Simulation summary

Q: What does HSE06 hybrid DFT give for SrCa5Sn3 (P3m1)?
A: The computed bandgap energy is 0.9 eV.

Q: What does r2SCAN+rVV10 give for Cs2MgHgF6 (#164)?
A: The computed bandgap energy is 3.8 eV.

Task: estimate the HSE06 hybrid DFT result for LiGeBO3 (#2).
Answer: computed bandgap energy 4.2 eV

Q: What does HSE06 hybrid DFT give for K3Na3As2 (#224)?
A: The computed bandgap energy is 1.1 eV.

Q: What does an optimally tuned hybrid with spin-orbit coupling give for AgReO4 (#88)?
A: The computed bandgap energy is 5.0 eV.

Task: estimate the DFT (PBE) result for KNaMgTe2 (C2/m).
Answer: computed bandgap energy 2.2 eV

Q: What does r2SCAN meta-GGA give for ferroelectric CsH2PO4?
A: The computed bandgap energy is 6.0 eV.

Task: estimate the r2SCAN+rVV10 result for Sb2O3 (#4) (spin-unpolarized).
Answer: computed bandgap energy 2.6 eV
In experiments on Sb2O3 (phase not stated), the band gap is 4.2 eV.

Q: What does HSE06 hybrid DFT give for Rb2CdO2 (#72)?
A: The computed bandgap energy is 2.7 eV.

Task: estimate the HSE06 hybrid DFT result for Ba2AcBiO6 (#14).
Answer: computed bandgap energy 3.4 eV

Q: What does DD-RSH-CAM with spin-orbit coupling give for PbSiSe3 (#14)?
A: The computed bandgap energy is 2.2 eV.

Q: What does HSE06 hybrid DFT give for Pb2ZnF6 (#14)?
A: The computed bandgap energy is 6.1 eV.

Task: estimate the r2SCAN meta-GGA result for Cs3Pd3Tl4 (P3m1).
Answer: computed bandgap energy 0.0 eV

Task: estimate the r2SCANh result for Rb2MnF4 (#139).
Answer: computed bandgap energy 4.4 eV

Q: What does HSE06 hybrid DFT give for TaNbH2Se4 (P-6m2)?
A: The computed bandgap energy is 2.1 eV.

Task: estimate the r2SCAN+rVV10 result for LiZnN (#62).
Answer: computed bandgap energy 1.1 eV
When LiZnN (F-43m) is measured, the band gap is 1.91 eV (at an unstated temperature).

Q: What does r2SCAN meta-GGA give for MgPd2Zn (#123)?
A: The computed bandgap energy is 0.0 eV.

Task: estimate the r2SCAN+rVV10 result for Li2CuAlP2 (#115).
Answer: computed bandgap energy 1.1 eV

Q: What does HSE06 hybrid DFT give for PbAu2S2 (I41/amd)?
A: The computed bandgap energy is 1.6 eV.

Task: estimate the r2SCAN meta-GGA result for BaPuF6 (#5).
Answer: computed bandgap energy 1.8 eV

Q: What does HSE06 hybrid DFT give for RbGaS3 (#14)?
A: The computed bandgap energy is 3.5 eV.

Q: What does DFT (PBE) give for Cs2NaEuBr6 (#225)?
A: The computed bandgap energy is 0.0 eV.

Task: estimate the HSE06 hybrid DFT result for Lu2HfO5 (Cm).
Answer: computed bandgap energy 4.7 eV

Task: estimate the r2SCAN+rVV10 result for CsRbI2 (#166).
Answer: computed bandgap energy 4.4 eV